BaAu2GaAl (Cmme, orthorhombic), palladium-for-gold substitution (Pd_Au) (5-fold site), 1 in every 12 substituted by PBEsol -> a-axis length 6.553 Å, cell parameter along the b axis 6.518 Å, unit-cell parameter c 10.32 Å, avg. dopant–NN distance (5 neighbors) 2.571 Å, volume change per atom -0.457 %
La2W2O9 (P-1), Ge substituting for W (5-fold site), 1 in 4 by r²SCAN -> computed largest eigenvalue gap in the neighborhood of the Fermi level 2.503 eV, computed highest occupied to lowest unoccupied eigenvalue gap 0.747 eV
In4Ga3As4Sb3 (R3m, rhombohedral), tellurium-for-arsenic substitution (Te_As) (next to 4 Ga), with 25% tellurium by r²SCAN -> a-axis length 4.430 Å, unit-cell parameter c 75.13 Å, volume change per atom 5.648 %
(110)-oriented CaZn2Sb2 surface (Amm2, orthorhombic), thickness t = 12.2 Å by HSE06 (remark: doubtful: the cells may differ in a second way, such as a distortion that only some of them made, so their differences needn't come from the stated change) -> computed bandgap energy 0.9 eV; vs experimental value: bulk CaZn2Sb2 (P-3m1): band gap = 0.26 eV (polycrystal, thermal gap from the Seebeck maximum)
(11-20)-oriented Ta3W3Mo surface (R3m, rhombohedral), thickness t = 9.0 Å by r²SCAN -> average nearest-neighbor distance 2.697 Å, height difference between the highest and lowest nuclei in the film 6.882 Å, minimum nearest-neighbour distance 2.656 Å
HfCoGe (Pnma), (001) surface, 10.7 Å film by SevenNet-0 (machine-learned potential) -> surface energy γ 1.9 J/m²
Al3AsSb2 (I-4m2), (100) surface, 6.4 Å film by HSE06 -> electron affinity (EA) 4.8 eV
(11-20)-oriented La2Pt3PdSn2 surface (P3m1, trigonal), thickness t = 6.9 Å by HSE06 -> work function φ 3.5 eV
SrSnP2O8 (P-3), neutral O vacancy (2-fold site), 36-atom cell by r²SCAN -> average outward movement of the atoms coordinating the defect site -0.366 Å, maximum host-atom displacement Δr_max 0.728 Å
Li2NiIn (F-43m), (110) surface, 4.3 Å film by PBEsol -> surface energy γ 0.9 J/m²
ZrTi3C3N (R3m, rhombohedral), neutral missing zirconium atom (v_Zr), 32-atom simulation cell by HSE06 -> DOS within ~0.4 eV of EF 0.140 states/eV per atom
Ta8Co (I4/mmm, tetragonal) by PBEsol (remark: without LO-TO splitting) -> highest-frequency Γ mode without LO–TO splitting 182 cm⁻¹